When ordered Pd3In1.5Ga0.5Hf [Cmmm] is calculated with r²SCAN, the density is 11.28 g/cm³, the mean distance to the nearest neighbour is 2.750 Å, the lattice constant a is 4.646 Å, the lattice constant b is 13.70 Å, the lattice constant c is 6.522 Å and the mean distance from Hf to its 8 nearest neighbours is 2.757 Å.
When SrPd5 [P6/mmm] is calculated with r²SCAN, the density is 9.241 g/cm³, the mean distance to the nearest neighbour is 2.766 Å, the lattice constant a is 5.413 Å, the lattice constant c is 4.388 Å and the mean distance from the Pd site to its first shell of neighbours is 2.698 Å. Experimentally, it has a density of 9.266 g/cm³ (Cu5Ca type) and a = 5.41, c = 4.42 Å (quoted from Pearson's handbooks).
When BaAl2SiSn [P3m1] is calculated with r²SCAN, the density is 4.152 g/cm³, the mean distance to the nearest neighbour is 2.763 Å, the lattice constant a is 4.409 Å, the lattice constant c is 8.032 Å and the mean distance from the Ba site to its 6 nearest neighbours is 3.415 Å.
When LaScGa4 [P6/mmm] is calculated with r²SCAN, the density is 6.299 g/cm³, the mean distance to the nearest neighbour is 2.719 Å, the lattice constant a is 4.351 Å, the lattice constant c is 7.441 Å and the mean distance from the Ga site to its 3 nearest neighbours is 2.512 Å.
We ran r²SCAN on K6B2As3P [P1] and found that its density is 2.320 g/cm³, its mean distance to the nearest neighbour is 2.495 Å, its lattice constant a is 6.555 Å, its lattice constant b is 6.571 Å, its lattice constant c is 9.160 Å and its mean distance from P to its nearest neighbour is 1.764 Å.
When In3PAsN [Imm2] is calculated with r²SCAN, the density is 5.666 g/cm³, the mean distance to the nearest neighbour is 2.407 Å, the lattice constant a is 4.024 Å, the lattice constant b is 4.027 Å, the lattice constant c is 16.79 Å and the mean distance from the N site to its 4 nearest neighbours is 2.270 Å.
When Mg2SnO4 [P-3m1] is calculated with r²SCAN, the density is 4.568 g/cm³, the mean distance to the nearest neighbour is 1.976 Å, the lattice constant a is 6.081 Å, the lattice constant c is 5.253 Å and the mean distance from the Sn site to its 4 nearest neighbours is 1.958 Å. When Mg2SnO4 (Fd-3m) is measured, the density is 4.74 g/cm³.
When In2Al5As4Bi3 [R3m] is calculated with r²SCAN, the density is 5.426 g/cm³, the mean distance to the nearest neighbour is 2.560 Å, the lattice constant a is 4.295 Å, the lattice constant c is 74.20 Å and the mean distance from the Bi site to its 4 nearest neighbours is 2.750 Å.
We ran r²SCAN on LaNi3ZnAl [P2/m] and found that its density is 7.261 g/cm³, its mean distance to the nearest neighbour is 2.579 Å, its lattice constant a is 5.055 Å, its lattice constant b is 4.041 Å, its lattice constant c is 5.207 Å and its β of the conventional cell is 118.9 °.
When ordered SrCuGe0.5Si0.5 [P4mm] is calculated with r²SCAN, the density is 5.057 g/cm³, the mean distance to the nearest neighbour is 2.696 Å, the lattice constant a is 4.330 Å, the lattice constant c is 7.061 Å and the mean distance from the Cu site to its 4 nearest neighbours is 2.501 Å.
We ran r²SCAN on ZrSn6 [Fm-3m] and found that its density is 7.129 g/cm³, its mean distance to the nearest neighbour is 3.210 Å, its lattice constant a is 9.080 Å and its mean distance from the Sn site to its 10 nearest neighbours is 3.210 Å.
When CsRbCdCa2O4 [Cm] is calculated with r²SCAN, the density is 4.389 g/cm³, the mean distance to the nearest neighbour is 2.401 Å, the lattice constant a is 14.66 Å, the lattice constant b is 3.659 Å, the lattice constant c is 7.106 Å and the β of the conventional cell is 109.5 °.
When ordered ThSi0.5Ge0.5Se [Immm] is calculated with r²SCAN, the density is 8.346 g/cm³, the mean distance to the nearest neighbour is 2.968 Å, the mean distance from Si to its 8 nearest neighbours is 2.961 Å and the mean distance from Ge to its 8 nearest neighbours is 2.965 Å.
We ran r²SCAN on beta-W (+0.5% uniaxial strain along [110]) and found that its density is 18.89 g/cm³, its mean distance to the nearest neighbour is 2.601 Å, its shortest distance from W to its first shell of neighbours is 2.525 Å, its longest distance from W to its first shell of neighbours is 3.104 Å and its mean transverse strain is -0.161 %. When unstrained W (β (A15, Cr3Si type), Pm-3n) is measured, the density is 19.1 g/cm³ (pycnometric).
When In2B2AsP3 [Pm] is calculated with r²SCAN, the density is 4.730 g/cm³, the mean distance to the nearest neighbour is 2.130 Å, the lattice constant a is 6.015 Å, the lattice constant b is 3.641 Å, the lattice constant c is 6.718 Å and the β of the conventional cell is 90.29 °.
We ran r²SCAN on Hf2Ru3Ni [R-3m] and found that its density is 12.87 g/cm³, its mean distance to the nearest neighbour is 2.653 Å, its lattice constant a is 5.140 Å, its lattice constant c is 12.16 Å and its mean distance from the Hf site to its 16 nearest neighbours is 3.013 Å.
We ran r²SCAN on Rb2KInBr4 [P2/m] and found that its density is 3.438 g/cm³, its mean distance to the nearest neighbour is 3.358 Å, its lattice constant a is 8.276 Å, its lattice constant b is 4.794 Å, its lattice constant c is 8.319 Å and its β of the conventional cell is 109.4 °.
We ran r²SCAN+rVV10 on PbSc2S4 [R-3m] and found that its density is 4.449 g/cm³, its mean distance to the nearest neighbour is 2.629 Å, its lattice constant a is 3.825 Å, its lattice constant c is 37.59 Å and its mean distance from the Sc site to its 6 nearest neighbours is 2.625 Å. Measurements on PbSc2S4 (orthorhombic) find a density of 4.711 g/cm³ (X-ray density).
We ran r²SCAN on Ru3Si [Fm-3m] and found that its density is 10.16 g/cm³, its mean distance to the nearest neighbour is 2.601 Å, its lattice constant a is 6.006 Å and its mean distance from the Ru site to its 8 nearest neighbours is 2.601 Å.
When KScS2 [P-3m1] is calculated with r²SCAN, the density is 2.638 g/cm³, the mean distance to the nearest neighbour is 2.758 Å, the lattice constant a is 3.806 Å, the lattice constant c is 7.435 Å and the mean distance from the K site to its 6 nearest neighbours is 3.177 Å.
When HfAuAl [P63/mmc] is calculated with r²SCAN, the density is 12.49 g/cm³, the mean distance to the nearest neighbour is 2.702 Å, the lattice constant a is 4.420 Å, the lattice constant c is 6.324 Å and the shortest distance from Au to another atom is 2.552 Å.
We ran r²SCAN on Al3Sb2As [Cm] and found that its density is 4.067 g/cm³, its mean distance to the nearest neighbour is 2.553 Å, its lattice constant a is 22.08 Å, its lattice constant b is 4.253 Å, its lattice constant c is 7.366 Å and its β of the conventional cell is 109.4 °.
We ran r²SCAN on Zr6Cr3NiIr2 [Cmmm] and found that its density is 9.111 g/cm³, its mean distance to the nearest neighbour is 2.816 Å, its lattice constant a is 4.614 Å, its lattice constant b is 13.83 Å, its lattice constant c is 6.547 Å and its mean distance from the Ni site to its 14 nearest neighbours is 3.007 Å.
We ran r²SCAN on CuAl2S3Br [Cm] and found that its density is 3.246 g/cm³, its mean distance to the nearest neighbour is 2.261 Å, its lattice constant a is 12.45 Å, its lattice constant b is 3.696 Å, its lattice constant c is 6.611 Å and its β of the conventional cell is 99.02 °.